First-principles data

PW91 predicts that a freestanding sheet of Sb$_2$S$_3$ has a CBM depth below vacuum of 5.3 eV.
GGA-PBE predicts that Ruddlesden-Popper Ba$_2$ZrO$_4$ (space group I4/mmm) (remark: without LO-TO splitting) has an ω$_{max}$(Γ) of 512 1/cm.
DFT-LDA gives fcc Ir (space group Fm-3m) (remark: doubtful) a mean atomic volume of 14 Å³/atom. Measurements on it find a volume of 14.15 Å³/atom (diffraction).
GGA-PBE gives Ti$_3$Pt$_2$CuAl$_6$ (space group Imm2) (+1% biaxial strain in the (010) plane) a density of electronic states g(E) within roughly 0.4 eV on either side of the Fermi level of 0.519 states/eV per atom.
PBE+U predicts that Zn$_2$BiVO$_6$ (space group P$\bar{1}$) has a cell length a of 5.815 angstrom, a unit-cell edge length b of 6.938 angstrom and a c lattice constant of 7.046 angstrom. As measured, it has a = 5.729 Å (powder XRD, on the paper's own axes).
RPBE predicts that Zn$_4$SSe$_2$Te (space group Aem2) (remark: doubtful: it includes the strain energy of another functional's geometry) has an energy difference ΔE with respect to the I$\bar{4}$ ordered configuration of 1.033 meV per atom.
GGA-PBE predicts that PtPdAuIn (space group Pmm2) (+0.5% biaxial strain in the (001) plane) has a mean atomic volume of 17 Å³/atom.
DFT-LDA gives HfZr$_3$O$_8$ (space group I4/mmm) a computed minimum direct energy gap of 3.260 eV.
r²SCAN predicts that Ga$_2$NP (space group R3m) has a density of electronic states g(E) within roughly 0.2 eV on either side of the Fermi level of 0.059 states/eV per atom.
MS2 gives Hf$_2$ZrTiO$_8$ (space group Cmm2) (-2% uniaxial strain along [100]) a hole effective mass m$_h$* harmonically averaged over directions of 1.960 m_e.
GGA-PBE gives ZnAl$_2$O$_4$ spinel (remark: doubtful: the differences between the cells may be largely numerical noise or rounding) a hole effective mass m$_h$* harmonically averaged over directions of 0.883 m_e.
DFT-LDA predicts that HfGe (space group P$\bar{3}$m1) has a density of electronic states g(E) within roughly 0.2 eV on either side of the Fermi level of 0.537 states/eV per atom and an average electron speed at the Fermi level of 4.662 10⁵ m/s.